Simulation summary

With LDA (VWN), we obtain for In2Au3Sn2 (space group C2/m, No. 12) a density of states within about 0.2 eV of the Fermi level of 0.455 states/eV per atom.
With r2SCAN, we obtain for RbZnF3 (space group Pm-3m, No. 221) (in the RbCdF3 lattice) a mean distance to the nearest neighbour of 2.391 Å and a mean distance from the Zn site to its 6 nearest neighbours of 2.208 Å.
With LDA, we obtain for Ga2PSb (space group P3m1, No. 156) (in the In2PSb lattice) (remark: without LO-TO splitting) a highest zone-center phonon of 269 cm⁻¹.
Calculations on PbSi5Ge6 (space group P3m1, No. 156) with MS2 (remark: doubtful: it includes the strain energy of another functional's geometry) yield a formation energy of 0.15 eV per atom.
Calculations on SrAuSi3 (space group I4mm) (+2.25% biaxial strain in the (001) plane, other dimensions held) with PBEsol yield a calculated band gap of 0.00 eV. As measured, unstrained SrAuSi3 (BaNiSn3 type, I4mm) has a band gap of 0 eV (a metal, no gap).
With PBE, we obtain for MgSnN2 (space group P3m1) (on the lattice of MgGeN2) a calculated band gap of 0.20 eV. Measurements on unstrained MgSnN2 (alloy, Fm-3m) find a band gap of 2.3 eV.
With PBE, we obtain for InGaAsSb (space group R3m, No. 160) a volume of 29.8 Å³ per atom.
Calculations on ScInN2 (space group R-3m, No. 166) with SevenNet-0 (machine-learned potential) (remark: without LO-TO splitting) yield a highest zone-center phonon of 564 cm⁻¹.
With AM05, we obtain for ZrTi4N5 (space group R-3m, No. 166) a calculated band gap of 0.00 eV.
With r2SCAN, we obtain for Al3Ta2N3O4 (space group I-4m2) a formation energy of -1.52 eV per atom.
With rev-vdW-DF2, we obtain for W3VS5Se3 (space group P3m1, No. 156) (+3% biaxial strain parallel to (0001), zero out-of-plane strain) a magnetic moment of 0.07 μB per atom.
With MACE-MPA-0 (machine-learned potential), we obtain for Ba2LaAg5Se6 (space group C2/m, No. 12) a shear modulus (Hill average) of 18.07 GPa and a Young's modulus (Hill average) of 47.43 GPa.
Calculations on BiSbO4 (space group Cmmm, No. 65) (+1.6% (001) biaxial strain) with rev-vdW-DF2 yield a calculated band gap of 0.84 eV.
With PBEsol, we obtain for GeSi3O8 (space group Fmm2, No. 42) (P = 12 GPa) a volume of 16.9 Å³ per atom.
Calculations on MgZnS10 (space group C2/m, No. 12) (in the MgCdS10 lattice) with GLLB-SC yield a calculated band gap of 1.58 eV.
Calculations on Y2CoO4 (space group I4/mmm, No. 139) (P = 4 GPa) with PBEsol yield a magnetic moment of 0.25 μB per atom.
Calculations on fluorite-type SrCl2 (space group Fm-3m) (+2% biaxial strain in the (001) plane, other dimensions held) with PBEsol yield a calculated band gap of 5.02 eV. Measurements on unstrained SrCl2 (Fm-3m) find a band gap of 7.5 eV.
Calculations on AlTaO4 (space group P2/c, No. 13) (P = 5 GPa) with PBE yield a lattice constant a of 4.533 Å, a lattice constant b of 5.465 Å, a lattice constant c of 4.895 Å, a density of 7.451 g/cm³, a mean distance to the nearest neighbour of 1.901 Å and a mean distance from the Al site to its 8 nearest neighbours of 2.181 Å. As measured, AlTaO4 (alumotantite, Pbcn) at ambient pressure has a density of 7.47 g/cm³.
With PET-OMat-S (machine-learned potential), we obtain for Fe2PtNi (space group Pmmm) (+1.5% biaxial strain in the (010) plane) an energy relative to the unstrained cell of 3.828 meV/atom and a mean in-plane stress, positive in tension of 3.079 GPa.
With LDA, we obtain for a sheet of Bi4S3Te3 (+1% uniaxial strain in its plane, at right angles to a shortest lattice vector) (remark: doubtful) an ionization energy of 5.55 eV.
Calculations on Ta2NiS5 (space group Cmcm, No. 63) (+0.5% (010) biaxial strain) with PBE+D3(BJ) yield an energy relative to the unstrained cell of 0.534 meV/atom and a mean in-plane stress, positive in tension of 0.915 GPa.
With r2SCAN+D3(BJ), we obtain for 2H-SnS2 (space group P-3m1) (-2.4% biaxial strain in the (0001) plane) a calculated smallest direct gap of 2.274 eV. In experiments on unstrained SnS2 (CdI2 type, P-3m1), the smallest direct gap is 2.88 eV (single crystal, forbidden direct transitions, optical absorption).
Calculations on TiNiGeSi (space group Pm, No. 6) (uniaxial [100] strain of +3%) with PBE yield a volume of 14.7 Å³ per atom.
Calculations on an atomically thin sheet of GaSe (in the GaTe lattice) with PBE yield an electron affinity of 5.26 eV.